Computed values

crystal; symmetry; case; theory; result; experiment
SnSrSc2O6; R3; -; DFT (PBE); "density 4.895 g/cm^3; average nearest-neighbor distance 2.112 Å; length of lattice vector a 5.580 Å; lattice parameter c 14.80 Å; mean Sr-site bond distance (CN = 3) 2.424 Å"; -
alpha-ZrNBr; -; in the ZrNI lattice; DFT (r2SCAN); harmonic average of the effective mass of holes over crystal directions 0.890 m₀; -
In8Se7S; Pm; -; PET-OMAD-S+D3(BJ) (machine-learned potential); "VRH shear modulus G 17.91 GPa; modulus of elasticity (Hill average) 46.06 GPa; VRH Poisson's ratio 0.286"; -
Te-I; -; -; PBE+D3; volume per atom 33 Å^3/atom; volume 33.94 Å³/atom (diffraction)
Ga2TeSe; R3m; -; vdW-DF-C09; theoretical smallest valence-to-conduction band gap at the same k-point 0.286 eV; GaTe0.5Se0.5 (alloy, monoclinic, C2/m): band gap 1.8 eV (nanostructure, photoluminescence)
WSiGe; P3212; -; MACE-MPA-0 (machine-learned potential); enthalpy of formation -0.1 eV atom⁻¹; -
Mg2GeSiO6; Cc; -; DFT (PBEsol); volume per atom 11 Å^3/atom; -
AlGa2Cu3O6; C2/m; -; DFT (LDA); volume per atom 10 Å^3/atom; -
Al7Ni; C2/m; (001) in-plane biaxial strain of -2.25%; EAM (force field); volume per atom 15 Å^3/atom; -
SnBaF6; R-3; +1.5% equibiaxial strain in (0001), other strain components zero; DFT (r2SCAN); "average nearest-neighbor distance 2.089 Å; smallest first-neighbour distance of barium 2.824 Å; longest center-to-vertex distance in the Ba coordination polyhedron 2.916 Å"; -
Sn2VS6; -; nanosheet; DFT (PBE); "length of lattice vector a 3.561 Å; unit cell dimension b 18.98 Å; average nearest-neighbor distance 2.477 Å; distance between the outermost atomic planes 3.027 Å"; -
Sn2Cu2Th; P4/nmm; -; DFT (r2SCAN); volume per atom 21 Å^3/atom; -